First-principles data

trigonal In2AlP2Sb in P3m1, trigonal by GGA-PBEsol -> average volume per atom 26.5 Å^3/atom
cubic TaRu3 in Pm-3m, cubic by BLYP -> average volume per atom 15.4 Å^3/atom
SnGe4Si7 in P3m1 by PET-OMat-S (machine-learned potential) -> formation energy from the elements 0.07 eV per atom
hexagonal NaGeN in P6_3mc, hexagonal by GGA-PBEsol (remark: without LO-TO splitting) -> ω_max(Γ) 611 1/cm
orthorhombic Ti3MoIr2 in Cmmm, orthorhombic by r²SCAN+SOC -> average volume per atom 15.0 Å^3/atom
orthorhombic Sr2ZnO3 in Immm, orthorhombic by GGA-PBEsol -> bulk modulus B_0 102 GPa
Li2AgAuZrS4 in I222 by GGA-PBEsol -> transverse acoustic velocity v_T in polycrystalline form 1.933 km/s, Θ_D (elastic) 231.2 K
Sr3V2O8 in R-3m, +1.5% biaxial strain in the (10-10) plane by GGA-PBEsol -> average volume per atom 14.0 Å^3/atom; vs expt.: unstrained Sr3V2O8 (R-3m): volume = 14.10 Å³/atom (diffraction)
cubic Rb2LiSbCl6 in Fm-3m, cubic, in the unit cell of Rb2LiAlCl6 by mTASK -> calculated direct band gap 4.563 eV
YGe2 in P21/m by r2SCAN meta-GGA -> average volume per atom 21.5 Å^3/atom
Al6NP5 in P3m1 by sX-LDA -> calculated direct band gap 0.959 eV
cubic ordered Sn0.375Si0.625 in P-43m, cubic by HSE06 hybrid DFT -> calculated E_gap 0.98 eV
cubic CaInF6 in Fm-3m, cubic by DFT-LDA (remark: without LO-TO splitting) -> ω_max(Γ) 553 1/cm
tetragonal ordered InP0.8Sb0.2 in I-4, tetragonal by r2SCAN meta-GGA (remark: without LO-TO splitting) -> ω_max(Γ) 332 1/cm
tetragonal YGa2AlN4 in I-4, tetragonal, in the unit cell of ScGa2AlN4 by r2SCAN meta-GGA -> frequency of the lowest Γ-point optical mode (negative values denote imaginary frequencies) 187.4 1/cm, direction-averaged optical dielectric constant 5.573, direction-averaged n(0) 2.361, birefringence (n_e − n_o) 0.030
trigonal ordered Cd2PbSe2.5Te0.5 in P3m1, trigonal, P = 0.5 GPa by r2SCAN meta-GGA (remark: without LO-TO splitting) -> ω_max(Γ) 191 1/cm
LaRh2Zn3 in P6/mmm, +2% uniaxial strain along [1-100] by GGA-PBEsol (remark: without LO-TO splitting) -> ω_max(Γ) 249 1/cm
trigonal Cs2PdF6 in P-3m1, trigonal by HSE06 hybrid DFT -> calculated direct band gap 4.412 eV
rhombohedral V3W2 in R-3m, rhombohedral by r²SCAN+SOC -> average volume per atom 14.3 Å^3/atom
Sr4AlGa3O10 in Fmm2 by GGA-PBEsol (remark: doubtful) -> hole effective mass (harmonic mean over directions) 1.441 m_e
monoclinic ordered YAgSe1.5S0.5 in Cm, monoclinic by GGA-PBEsol -> average volume per atom 24.0 Å^3/atom
cubic molybdenum (Mo) in Im-3m, cubic, (110) in-plane biaxial strain of +0.8% by GGA-PBEsol -> electron-phonon coupling strength λ 0.433, electron mean free path (EMFP) at 300 K 12.46 nm; vs expt.: Mo (bcc, Im-3m): electron–phonon coupling constant = 0.41 (by McMillan's formula, Coulomb pseudopotential taken as 0.13)
rock-salt GaN in Fm-3m, +4.5% biaxial strain in the (110) plane by HISS -> calculated direct band gap 4.063 eV, strain energy 67.31 meV atom⁻¹, average in-plane stress (σ_xx + σ_yy)/2 (tensile > 0) 24.47 GPa; vs expt.: unstrained GaN (2H, P63mc): band gap = 3.39 eV (300 K)
tetragonal ordered Nb0.75Ta0.25Mo in P4/mmm, tetragonal by MACE-MPA-0 (machine-learned potential) -> c44 41.84 GPa, isotropic Poisson ratio (VRH) 0.370, v_L (polycrystal) 5.878 km/s, transverse acoustic velocity v_T in polycrystalline form 2.669 km/s, Θ_D (elastic) 349.0 K